According to r2SCAN+D4, skippenite (Bi2TeSe2) has a calculated density of 7.48 g/cm³ and an energy above the convex hull of competing phases of 41 meV/atom. Measurements on it find a density of 7.94 g/cm³ (skippenite, calculated from X-ray cell).
At the r2SCAN level, Dy5Ru2Te2 (No. 63) shows a mean atomic volume of 25.7 Å³ per atom.
At the DD-r2SCANH with spin-orbit coupling level, In2AlN3 (Cmc21) shows a calculated band gap of 2.39 eV.
According to r2SCAN, SrMn2P2 (No. 139) has a formation energy of -1.00 eV atom⁻¹.
According to r2SCAN+rVV10, monoclinic Cu2GeS3 (No. 9) has a calculated density of 4.54 g/cm³, an energy above the convex hull of competing phases of 8 meV/atom and a cohesive energy of 4.01 eV atom⁻¹. When it is measured, the density is 4.36 g/cm³.
At the r2SCAN, from the optical spectrum level, La3GeN (Pm-3m) shows a plasma frequency ωp of the free electrons of 4.40 eV.
According to r2SCAN, a (20-21)-oriented surface of CaCu3Ga2 (No. 191) has a γ_surf of 1.07 J/m².
At the r2SCANh level, huntite-type YAl3(BO3)4 shows a calculated band gap of 7.10 eV. Measurements on it find an optical gap of 7.5 eV (ultraviolet transmission cutoff).
According to Boltzmann equation in r2SCAN, Sc2TiO5 (No. 36) has an off-diagonal fraction κOD/κL at 300 K (BTE, r2SCAN) of 7.20 %, a ratio of largest to smallest principal lattice thermal conductivity at 300 K from the phonon Boltzmann equation at the r²SCAN level of 1.22, a smallest eigenvalue of the κL tensor at 300 K (r2SCAN-BTE) of 7.71 W m-1 K-1, a mean relative spectral width of the phonon modes at 300 K from Boltzmann transport theory at the r²SCAN level of 2.26 % and an orientationally averaged κ_lat at 300 K from r2SCAN of 8.81 W m-1 K-1.
According to r2SCAN, PuPtP (No. 194) has a formation energy of -1.31 eV atom⁻¹.
At the HSE06, on the structure from r2SCAN+U, of the electrons alone, at long wavelengths level, NaCa3MgFeSi4O14 (No. 1) shows an optical birefringence of 0.049 and a refractive index (RI) of 1.652.
At the r2SCAN level, a (011)-oriented surface of Sc4SiS2 (No. 63) shows a γ_surf of 1.09 J/m².
At the r2SCAN level, FeCo3Al2 (No. 123) shows a calculated density of 6.95 g/cm³, an energy above the convex hull of competing phases of 22 meV/atom, a cohesive energy of 4.76 eV atom⁻¹ and a DOS at the Fermi level of 0.22 per eV per atom.
According to Boltzmann equation in r2SCAN+rVV10, olivine-type Mg2GeS4 has an off-diagonal fraction κOD/κL at 300 K (BTE, r2SCAN) of 7.24 %, a ratio of largest to smallest principal lattice thermal conductivity at 300 K from the phonon Boltzmann equation at the r²SCAN level of 1.84, a smallest eigenvalue of the κL tensor at 300 K (r2SCAN-BTE) of 3.41 W m-1 K-1, a mean relative spectral width of the phonon modes at 300 K from Boltzmann transport theory at the r²SCAN level of 1.59 % and a direction-averaged lattice contribution to the thermal conductivity at 300 K from Boltzmann transport theory at the r2SCAN level of 4.81 W m-1 K-1.
According to r2SCAN, antiperovskite Sc3InN has a calculated density of 4.94 g/cm³, an energy above the convex hull of competing phases of -113 meV/atom and a DOS at the Fermi level of 0.47 per eV per atom.
At the the Wannier-Mott model (on r2SCAN's masses and permittivity) level, chalcopyrite CdSiAs2 (remark: by the Wannier-Mott model) shows a calculated binding energy of the exciton associated with the optical gap of 0.01 eV.
At the HSE06, on the structure from r2SCAN level, Ga3AlN4 (No. 6) shows a high-frequency dielectric constant (HSE06) of 4.87.
According to HSE06, CuHg2AlS4 (No. 82) (temperature: 300) has a lattice part of the thermal conductivity parallel to c at 300 K (Boltzmann transport theory, HSE06 hybrid DFT) of 1.29 W m-1 K-1.
According to r2SCAN, RbLuO2 (No. 166) has a lattice thermal conductivity along the a axis at 300 K from the Boltzmann transport equation with r2SCAN of 11.33 W m-1 K-1, a κ_lat,b (300 K, BTE, r2SCAN) of 11.33 W m-1 K-1, a c-axis phonon thermal conductivity κph at T = 300 K (Boltzmann transport equation, r²SCAN meta-GGA) of 5.09 W m-1 K-1, a cutoff MFP giving half of the total lattice thermal conductivity at 300 K by the BTE with the r2SCAN meta-GGA of 21.3 nm, an isotopically pure average lattice thermal conductivity at 300 K (r2SCAN, BTE) of 9.33 W m-1 K-1 and a four-phonon scattering fraction for heat-carrying modes at 300 K from the Boltzmann transport equation with r2SCAN of 13.4 %.
According to perturbation theory (r2SCAN), Cs2Te3 (Cmc21) has a high-frequency dielectric constant ε∞ used in the AMSET calculation of 7.5.
At the r2SCAN0 level, BaMgO2 (No. 152) shows a calculated minimum direct band gap of 5.89 eV, a calculated density of 4.81 g/cm³ and an energy above the convex hull of competing phases of 58 meV/atom.
According to strained cells' stresses (r2SCAN+rVV10), NaTl3Te2 (No. 12) has an input longitudinal modulus for the AMSET calculation of 18 GPa.
According to r2SCAN+U, CaHoV2O6 (No. 4) (remark: 4f levels left out) has a calculated band gap of 0.57 eV.
At the r2SCAN, from the optical spectrum level, PaHfCo2 (No. 139) shows a plasma frequency ωp of the free electrons of 3.02 eV.
At the HSE06 level, dolomite-type MgCd(CO3)2 shows a calculated minimum direct band gap of 6.60 eV.
According to r2SCAN, MgCdSe2 (I-42d) has a modulus of elasticity in shear of 16 GPa and a Young's modulus E of 44 GPa.
According to r2SCAN, In2Te (No. 164) (remark: metallic, and in good metals electrons carry most of the heat) has an electronic contribution to the thermal conductivity at 300 K (Wiedemann–Franz law) of 22.00 W m-1 K-1, a Debye-averaged speed of sound of 1.68 km/s, a maximum speed of sound in any direction of 3.48 km/s, a minimum sound velocity over all directions of 1.09 km/s, an acoustic impedance Z (polycrystal) of 17.5 MRayl and a minimum lattice thermal conductivity at 300 K (Cahill model) of 0.33 W m-1 K-1.
At the r2SCAN level, LuPd2Si (No. 62) shows a compression modulus of 145 GPa.
At the r2SCAN+rVV10 level, a (11-1)-oriented surface of Na2Bi4O7 (No. 15) shows a γ_surf of 0.42 J/m².
According to r2SCAN, BeZnPb2As4 (I-4) has a mean atomic volume of 24.9 Å³ per atom.
According to r2SCAN, LuMn2 (No. 63) has a formation energy of -0.11 eV atom⁻¹.
According to Boltzmann equation in r2SCAN, RbBS2 (No. 167) has a mean relative spectral width of the phonon modes at 300 K from Boltzmann transport theory at the r²SCAN level of 18.86 %.